DFT results

Calculations on the (112̄0) surface of ordered InP₀.₅Sb₀.₅ in P3m1 (6.6 Å slab) with DFT-PBE (remark: doubtful: it includes the strain energy of another functional's geometry) yield a specific surface energy of 0.35 J m⁻².
With PET-OMat-S (machine-learned potential), we obtain for ordered Al₀.₅In₀.₅B₃P₂Sb₂ in Cm a formation energy of 0.18 eV per atom.
With PBE+D3(BJ), we obtain for an ultrathin sheet of HfSSe in P2/m (3 layers thick) a cleavage energy of 0.43 J m⁻².
With DFT-PBEsol, we obtain for the (100) surface of Li2GeO3 in Cmc21 (9.6 Å film) a specific surface energy of 0.59 J m⁻².
Calculations on a sheet of TaSnSe4 in P2/m (1 layer) with optB88-vdW yield a work function φ of 5.59 eV.
Calculations on ordered Cs₀.₅Rb₀.₅TlBi₂O₄ in C2 with DFT-PBEsol (remark: doubtful: it includes the strain energy of another functional's geometry) yield a formation energy of -1.17 eV per atom.
Calculations on the (110) surface of FeCo2Ni3 in P4mm (6.9 Å film) with DFT-r2SCAN (remark: doubtful: it includes the strain energy of another functional's geometry) yield a specific surface energy of 2.50 J m⁻².
Calculations on ZnCuS₄ in P2₁/c with DFT-PBEsol (remark: doubtful: it includes the strain energy of another functional's geometry) yield a formation energy of -0.36 eV per atom.
Calculations on an ultrathin sheet of MoW₂S₆ in Cm (layer count 1) with HSE06@PBE yield an E_vac − E_CBM of 3.52 eV.
With HSE06@PBE, we obtain for the (100) surface of ordered Ba₀.₅Sr₀.₅O₂ in Pmn2₁ (10.1 Å slab) a calculated minimum vertical band gap of 3.951 eV.
Calculations on gallium-site aluminum (site 1 of 3) in Ga₈CoLu₂ in P4/mmm (6.25% Al doping) with DFT-PBE yield a cell length a of 4.189 Å, a unit-cell parameter c of 10.99 Å, an average of the 3 shortest interatomic distances from the doping site of 2.488 Å and a relative variation of the volume per atom of -0.514 %.
Calculations on a neutral vacancy on the iodine sublattice in CsCl-type CsI in Pm3̄m (32-atom simulation cell) with HSEsol yield a calculated largest gap near E_F of 3.645 eV, a calculated energy of the lowest unoccupied state relative to the highest occupied state of 0.351 eV, a net magnetic moment of the simulation cell (spin only) of 1 Bohr magnetons and a largest atomic spin magnetic moment of 0.005 Bohr magnetons. As measured, undoped CsI (Pm-3m) has a band gap of 6.2 eV.
Calculations on a neutral Ta vacancy in Hf2TaC3 in I4/mmm (30-atom cell) with DFT-PBEsol yield a density of electronic states g(E) within roughly 0.4 eV on either side of the Fermi level of 0.228 states/eV per atom.
Calculations on Ga₂CS in Cm (with +3.6% equibiaxial strain parallel to (101̄0) in the ordered crystal's frame) with DFT-PBEsol yield a calculated largest gap near E_F of 0.828 eV and a calculated energy of the lowest unoccupied state relative to the highest occupied state of 0.828 eV.
With DFT (LDA), we obtain for the (010) surface of AlBNP in Cm (6.1 Å film) (remark: doubtful: it includes the strain energy of another functional's geometry) a specific surface energy of 1.06 J m⁻².
Calculations on a neutral H interstitial in TaSiC2 in R3m (28-atom cell, from the pure elements) with DFT-r2SCAN yield an E_f of 0.26 eV.